DFT results

Hf$_2$MgN$_2$Se$_2$ in No. 166 by PBE → volume 17 Å³/atom
Cu$_2$CaO$_2$ in No. 122 by r²SCAN → volume 15 Å³/atom
monoclinic double perovskite CrSr$_2$SbO$_6$ in No. 12 by r2SCAN+rVV10 → volume 12 Å³/atom
CuBr$_2$ in No. 12 by r2SCAN+rVV10 → volume 25 Å³/atom [measured: volume = 25.58 Å³/atom (293 K, diffraction)]
CuCa$_3$Sr in No. 63 by r²SCAN → volume 38 Å³/atom
GdYb2Mg2 in I4/mmm by PBE → volume 30 Å³/atom
beta-Zr in No. 229, spin polarisation off by r²SCAN → volume 23 Å³/atom [measured: Zr (Im-3m): volume = 23.72 Å³/atom (diffraction)]
TlHgCa$_3$ in No. 107 by PBEsol → volume 30 Å³/atom
MnCo$_3$Ni$_4$O$_8$ in No. 166 by r²SCAN → volume 9 Å³/atom
Mn3IrN in P63/mmc by r²SCAN → volume 12 Å³/atom [measured: Mn3IrN (Pm-3m): volume = 11.98 Å³/atom (diffraction)]
MnLi$_2$F$_6$ in No. 122 by r²SCAN → volume 18 Å³/atom [measured: MnLi2F6 (P-3m1): volume = 10.44 Å³/atom (diffraction)]
AgNiF3 in C2/m by r2SCAN+U → volume 13 Å³/atom
Cu$_2$KO$_2$ in No. 63 by r²SCAN → volume 14 Å³/atom
Th$_5$Bi$_2$S$_{13}$ in No. 166 by r2SCAN+rVV10 → volume 29 Å³/atom
VAg$_2$LiO$_4$ in No. 121 by r²SCAN → volume 13 Å³/atom
Na2CeF6 in P321 by r²SCAN → volume 12 Å³/atom